AM05 run on tetragonal VHfZrNbO8 [I-4] (remark: doubtful: it includes the strain energy of another functional's geometry) finished: heat of formation = -3.08 eV/atom
rVV10 run on HfZr2S2Se2Te2 [C2] finished: average volume per atom = 27.6 Å3/atom
LAK run on 3R-AgInO2(11-20) slab, t_film = 8.2 Å finished: EA = 4.33 eV
BLYP run on orthorhombic InI(001) slab [Cmcm], t_film = 11.7 Å (remark: doubtful: it includes the strain energy of another functional's geometry) finished: surface formation energy = -0.04 J m⁻²
DFT (PBEsol) run on cubic TiO2 [Fd-3m], substitutional fluorine impurity at the oxygen site, substitution level 1/16 (remark: doubtful) finished: net spin magnetic moment per cell = 0.407 μB, max. atomic spin moment ms = 0.088 μB
RPBE run on triclinic Ge4SnSiN8 [P1], neutral nitrogen vacancy defect (site 2 of 8), 28-atom simulation cell (remark: doubtful) finished: net spin magnetic moment per cell = 0.481 μB, max. atomic spin moment ms = 0.107 μB
DFT-LDA run on 2H-WSe2, substitutional arsenic impurity at the selenium site, substitution level 1/16 (remark: doubtful: it includes the strain energy of another functional's geometry) finished: substitutional energy = 1.55 eV
DFT (PBEsol) run on tetragonal ordered Hf0.5Zr0.5N(110) slab [P4/mmm], t_film = 4.6 Å (remark: doubtful: it includes the strain energy of another functional's geometry) finished: surface formation energy = 1.76 J m⁻²
PET-OMAD-S (machine-learned potential) run on hexagonal TaMoCN [P-6m2] finished: heat of formation = -0.47 eV/atom
DFT (PBE) run on tetragonal CrVO4 [I41md] finished: heat of formation = -2.17 eV/atom
HSE06@PBE run on rhombohedral MoSeTe [R3m] finished: theoretical minimum direct energy gap = 1.963 eV
DFT (PBE) run on tetragonal MgMnGe [P4/nmm], neutral magnesium vacancy defect, 24-atom simulation cell finished: mean radial displacement of the defect's first coordination shell (positive outward) = 0.000 Å, greatest distance moved by any host atom = 0.162 Å
r²SCAN+rVV10 run on rhombohedral GeSb2SeTe3 [R3m], 2D sheet, 1-layer (remark: doubtful) finished: EA = 4.09 eV
DFT-LDA run on Bi2Te2S [R3m], sheet, 2 layers (remark: doubtful) finished: valence band maximum below the vacuum level = 4.82 eV
DFT-LDA run on orthorhombic TiNbS4 [Cmmm], substitutional phosphorus impurity at the sulfur site (next to 2 Nb and 1 Ti), substitution level 1/16 (remark: doubtful: it includes the strain energy of another functional's geometry) finished: substitutional energy = 1.68 eV
DFT (PBEsol) run on θ-Al2Cu finished: average volume per atom = 14.5 Å3/atom [experimental value: volume = 14.96 Å³/atom (diffraction)]
rev-vdW-DF2 run on hexagonal NbW2SnS8 [P-6m2], substitutional tellurium impurity at the sulfur site (site 2 of 4), substitution level 1/24 finished: electronic DOS in a window of about ±0.4 eV centered on the Fermi energy = 0.255 states/eV per atom
DFT (PBE) run on Ni2In-type MnNiGe(11-20) slab, t_film = 8.2 Å finished: electronic DOS in a window of about ±0.2 eV centered on the Fermi energy = 0.781 states/eV per atom, spin polarization around the Fermi energy = -33.58 %, max. atomic spin moment ms = 3.157 μB
r²SCAN+rVV10 run on ZrTiO4 [Pmc21], P substituting for O (next to 2 Zr), 6.25% P finished: net spin magnetic moment per cell = 1 μB, max. atomic spin moment ms = 0.354 μB
DFT (PBE) run on orthorhombic CoCuAl2 [Pmn21] (remark: doubtful: it includes the strain energy of another functional's geometry) finished: heat of formation = -0.30 eV/atom
HSE06@PBE run on trigonal InGaAl2N4(11-20) slab [P3m1], t_film = 6.5 Å finished: theoretical bandgap = 2.51 eV
PBE+D3(BJ) run on orthorhombic Sn3ZnO4 [Pmm2], substitutional chlorine impurity at the oxygen site (next to 2 Zn), substitution level 1/16 (remark: doubtful) finished: net spin magnetic moment per cell = 0.108 μB, max. atomic spin moment ms = 0.003 μB
LAK run on ordered Sc0.5Al0.5N, (11-20) surface slab, slab thickness ca. 8 Å, Miller indices {110} referred to the underlying cubic lattice finished: EA = 2.67 eV
DFT (PBE) run on orthorhombic SrPbS2O8 [Pmc21] finished: density = 4.933 g/cm³, mean NN distance = 1.669 Å, unit-cell edge length a = 5.497 Å, unit-cell parameter b = 7.017 Å, unit-cell parameter c = 8.499 Å, average distance between Sr and its 10 nearest neighbours = 2.791 Å